{"formula": "Mn₂CoSn", "sg": "No. 216", "case": "+1% equibiaxial strain in (111)", "xc": "DFT-PBEsol", "remark": "doubtful: a reported test of magnetic order or of stability may not show what is said of it", "net magnetic moment [μB/atom]": 0.7, "experiment": "unstrained Mn2CoSn (F-43m): saturation moment per atom = 0.745 μB (polycrystal, 5 K, SQUID)"}
{"formula": "SrLiBi", "sg": "No. 194", "xc": "optB88-vdW", "lowest optical phonon at the zone centre (negative if imaginary) [cm⁻¹]": 46.28}
{"formula": "MoFe₅", "sg": "No. 12", "xc": "DFT-r2SCAN", "remark": "doubtful; without LO-TO splitting", "highest zone-center phonon frequency [cm-1]": 307}
{"formula": "Sb₄O₂S₂TeSe", "sg": "No. 8", "case": "[010] axis strained uniaxially by -2%", "xc": "rVV10", "energy relative to the unstrained cell [meV/atom]": 2.473, "uniaxial stress, positive in tension [GPa]": -1.569}